At the PET-MAD-S 1.6 (machine-learned potential) level, Au₆Ca₂In (space group Fm3̄m) (remark: without LO-TO splitting) shows a top zone-centre optical mode of 189 cm^-1. According to DFT (r2SCAN), Gd2S2Te (space group P-3m1) (remark: without LO-TO splitting) has a top zone-centre optical mode of 273 cm^-1. According to PET-OMat-S (machine-learned potential), AlNiZn₂ (space group P6₃/mmc) (remark: without LO-TO splitting) has a top zone-centre optical mode of 340 cm^-1. According to SevenNet-0 (machine-learned potential), FeRuSiZr (space group F4̄3m) (remark: without LO-TO splitting) has a top zone-centre optical mode of 268 cm^-1. At the SevenNet-0 (machine-learned potential) level, Ba₂BrC₂ (space group C2/c) (remark: doubtful: it relaxed to a cell whose proportions differ from the given one's by over 8%; without LO-TO splitting) shows a top zone-centre optical mode of 1712 cm^-1. According to PET-OMAD-S (machine-learned potential), Cd₂PdPt₃Y₂ (space group P3m1) (remark: without LO-TO splitting) has a top zone-centre optical mode of 178 cm^-1. According to SevenNet-l3i5 (machine-learned potential), Co₄FeZn₅ (space group P4/mmm) (remark: doubtful: it relaxed to a cell whose proportions differ from the given one's by over 8%; without LO-TO splitting) has a top zone-centre optical mode of 298 cm^-1. According to SevenNet-0 (machine-learned potential), Co₂Hf₃Ta₂ (space group C2/m) (remark: without LO-TO splitting) has a top zone-centre optical mode of 184 cm^-1. According to PET-MAD-S 1.6 (machine-learned potential), Hf₂Pt₃ (space group Cmcm) (remark: without LO-TO splitting) has a top zone-centre optical mode of 163 cm^-1. At the DFT (PBEsol) level, Fe₄GaIr₂Si (space group P4̄m2) (remark: without LO-TO splitting) shows a top zone-centre optical mode of 319 cm^-1. According to optPBE-vdW, Cl₆InRbZn (space group P312) (remark: without LO-TO splitting) has a top zone-centre optical mode of 262 cm^-1. At the MACE-MPA-0 (machine-learned potential) level, BeN₂OZn₃ (space group P4/mmm) (remark: without LO-TO splitting) shows a top zone-centre optical mode of 1209 cm^-1. At the MACE-MPA-0 (machine-learned potential) level, Nb₃NiO₈ (space group Cm) (remark: without LO-TO splitting) shows a top zone-centre optical mode of 905 cm^-1. When CuC2N3 (Cmcm) is measured, the highest zone-centre phonon is 2294 cm⁻¹ (powder, Raman and infrared spectroscopy). According to rVV10, CuC₂N₃ (copper(I) dicyanamide) (space group Cmcm) (remark: without LO-TO splitting) has a top zone-centre optical mode of 2323 cm^-1. At the PET-OMat-S (machine-learned potential) level, LaYCo2CSi2 (space group Cm) (remark: without LO-TO splitting) shows a top zone-centre optical mode of 820 cm^-1. At the SevenNet-l3i5 (machine-learned potential) level, HgMnSSe (space group Cm) (remark: without LO-TO splitting) shows a top zone-centre optical mode of 261 cm^-1.